{"formula": "La3AlC", "sg": "Pm-3m", "xc": "r2SCAN", "DOS within ~0.2 eV of EF [states/eV per atom]": 0.614}
{"formula": "LaAuO₂", "sg": "R3̄m, No. 166", "case": "ε_biax = +1% in the (0001) plane", "xc": "N12", "wavenumber of the lowest-lying optical phonon at the Brillouin zone centre (negative if imaginary) [cm⁻¹]": 82.87}
{"formula": "Y₃PtAl₃Sn₂", "sg": "P6̄2m, No. 189", "xc": "HSE06", "theoretical band-gap energy [eV]": 0.0}
{"formula": "SnPtS₂Te₂", "sg": "P2/m, No. 10", "case": "under uniaxial strain of -1.2% in the [100] direction", "xc": "HSE06+D3(BJ)", "remark": "doubtful: the gap is so narrow that the bands may be crossed or inverted", "theoretical smallest valence-to-conduction band gap at the same k-point [eV]": 0.270}
{"formula": "chalcopyrite copper gallium selenide", "sg": "I4̄2d, No. 122", "xc": "PBEsol", "G_VRH [GPa]": 30.73, "Young's modulus (Voigt–Reuss–Hill average) [GPa]": 80.51, "C11 [GPa]": 96.46, "C12 [GPa]": 58.01, "C13 [GPa]": 57.89, "C33 [GPa]": 95.61}
{"formula": "zinc(II) selenide", "sg": "R3m, No. 160", "xc": "PBEsol", "volume per atom [Å^3/atom]": 22, "experiment": "ZnSe (F-43m): volume 22.76 Å³/atom (diffraction)"}
{"formula": "CaZn2Si2", "sg": "I4/mmm", "xc": "r2SCAN-L", "theoretical band-gap energy [eV]": 0.0}
{"formula": "BaSnO₂", "sg": "Pmmn, No. 59", "case": "lattice parameters set to SrSnO₂ values", "xc": "LDA", "theoretical band-gap energy [eV]": 1.2}
{"formula": "Pd4Zn2CdSn", "sg": "P4/mmm", "xc": "PET-OMAD-S (machine-learned potential)", "remark": "doubtful: it relaxed to a cell whose proportions differ from the given one's by over 8%", "C44 [GPa]": 62.68, "Poisson's ratio (Voigt–Reuss–Hill average)": 0.437, "polycrystalline longitudinal elastic wave velocity vl [km/s]": 3.872, "polycrystalline shear wave velocity [km/s]": 1.294, "θD from the mean sound velocity [K]": 176.0}
{"formula": "MgSi₂", "sg": "R3̄m, No. 166", "case": "lattice parameters set to MgGe₂ values", "xc": "r2SCAN", "ρph(300 K) in the ab plane [μΩ·cm]": 54.55, "c-axis ρe-ph at 300 K [μΩ·cm]": 27.78, "electron-phonon coupling constant λ": 0.646, "average distance an electron travels between collisions at 300 K [nm]": 5.376}
{"formula": "lithium niobate-type magnesium metatitanate", "xc": "r2SCAN", "volume per atom [Å^3/atom]": 10, "experiment": "MgTiO3 (R-3): volume 10.26 Å³/atom (diffraction)"}
{"formula": "ScCuOTe", "sg": "P4/nmm, No. 129", "xc": "r2SCAN", "theoretical smallest valence-to-conduction band gap at the same k-point [eV]": 1.194}